Computed values

At the DFT (PBE) level, AlN4ScY2 (R-3m, No. 166) shows a theoretical band gap of 0.27 eV.

According to hybrid DFT (HSE06), Cl6Cs2Pb (Fm-3m, No. 225) ((001) in-plane biaxial strain of +1.2%) has a theoretical band gap of 2.55 eV.

According to GW (G₀W₀@PBE), fluorite CdF2 (Fm-3m, No. 225) ((001) plane strained biaxially by +2.25%, remaining dimensions unchanged) has a theoretical band gap of 5.21 eV. Measurements on unstrained CdF2 (Fm-3m) find a band gap of 8.0 eV (approximate).

At the HSE06@PBE level, antifluorite Be2C ((001) in-plane biaxial strain of -3%) shows a theoretical band gap of 1.70 eV.

At the PW91 level, rock-salt ZnS (Fm-3m) shows a theoretical band gap of 0.00 eV. Experimentally, ZnS (phase not stated) has a band gap of 3.54 eV (298 K).

According to PBE+D3(BJ), K4ICl3 (Pm-3m) has a theoretical band gap of 4.66 eV.

According to GW (G₀W₀@PBE), rock-salt BaSe (under uniaxial strain of -1.5% in the [110] direction) has a theoretical band gap of 3.04 eV. In experiments on unstrained BaSe (Fm-3m), the band gap is 3.58 eV.

At the PBE0 level, Te2TlY (R-3m, No. 166) shows a theoretical band gap of 1.44 eV.